Computed values

| Compound | Symmetry | System | expt. | Functional | Computed VBM–CBM gap [eV] |
|---|---|---|---|---|---|
| Ag-Cu compound Ag₄Cu | P4/mmm | (110) surface plane, 4.0 Å film | - | PBEsol | 0.00 |
| LiMgBN2 | I-4m2 | (100) surface, 3.8 Å film | - | HSE06 | 3.59 |
| Cs2PdH4 | P42/mnm | - | - | LDA | 2.88 |
| Mg₂O₈Sb₂Sr | P-3 | - | - | HSE06 | 4.18 |
| La-Y-In-Ga compound LaYInGa | F-43m | (110) surface plane, 5.3 Å film | - | PBEsol | 0.00 |
| RbSbTe₂ | R3m | - | - | HISS | 1.25 |
| Y-Sc-Ag-Cu compound YScAgCu | F-43m | (110) surface plane, 7.2 Å film | - | HSE06 | 0.00 |
| Pd4Al | P213 | (001) surface, 13.2 Å film | - | HSE06 | 0.00 |
| Ta-Nb-Pt compound Ta₅Nb₄Pt | P4/mmm | (110) surface plane, 9.3 Å film | - | HSE06 | 0.00 |
| Ti-In-Ga compound Ti₄InGa | C2/m | (100) surface plane, 13.5 Å film | - | HSE06 | 0.00 |
| Ca2NF | Fd-3m | - | - | HSE06 | 3.00 |
| Nb | - | (111)-cut slab, about 11 Å thick, with Ti for the outermost Nb | - | PBEsol | 0.00 |
| AsCu₂SbSr | P4/nmm | - | - | HSE06 | 0.00 |
| Ta3WC3 | R3m | (11-20) surface, 7.7 Å film | - | v2-sregTM | 0.00 |
| InBiO₂ (indium bismuth oxide) | R-3m | (10-10) surface plane, 8.7 Å film | - | HISS | 0.00 |
| MgCd2S3 | Immm | (010) surface, 10.7 Å film | - | WC | 0.79 |
| Ru-Cu-Al compound RuCuAl₂ | Fm-3m | (110) surface plane, 6.3 Å film | - | HSE06 | 0.00 |
| Sc-Co-Al compound ScCo₂Al | Pm-3m | - | - | HSE06 | 0.00 |
| V-Mn compound V₁₀Mn | C2/m | (100) surface plane, 13.7 Å film | - | HSE06 | 0.00 |
| Zr-Ti-Zn compound Zr₃Ti₂Zn | - | (110)-cut slab, about 9 Å thick, with V for the outermost Ti | - | HSE06 | 0.00 |
| CaLaSe₂ (calcium lanthanum selenide) | I4₁/amd | (001) surface plane, 17.8 Å film | - | HISS | 0.00 |
| Hf₃N₄ (hafnium nitride) | R-3m | (11-20) surface plane, 5.1 Å film | bulk Hf3N4 (I-43d): band gap 1.8 eV (at an unstated temperature, by x-ray absorption and emission) | PBEsol | 0.50 |
| Ag8As | I4/mmm | - | - | HSE06 | 0.00 |
| Pt3Pd2 | I4/mmm | (110) surface, 3.9 Å film | - | HSEsol | 0.00 |
| Ca-Pt-In compound Ca₈PtIn₂ | C2/m | (001) surface plane, 13.5 Å film | - | AM05 | 0.00 |
| Mg-Sc-Au compound MgSc₂Au₂ | P4/mbm | - | - | HSE06 | 0.00 |
| Ba₃Hf₂ZrP₆ (barium hafnium zirconium phosphide) | C2/m | - | - | HSE06 | 0.00 |
| Ag-Al compound AgAl | P2₁/m | (001) surface plane, 13.3 Å film | - | HSEsol | 0.00 |
| Nb₂PdS₂Se₄ | C2/m | atomically thin sheet, 1 layer | - | HSE06 | 0.00 |
| InAlTe3 | R3m | - | - | r²SCAN | 0.00 |
| GeSSe₃Sn | P2₁/m | atomically thin sheet, 1 layer | - | r²SCAN+D3(BJ)-ATM | 0.61 |
| CLa₃Sb | Pm-3m | - | - | HSE06 | 0.00 |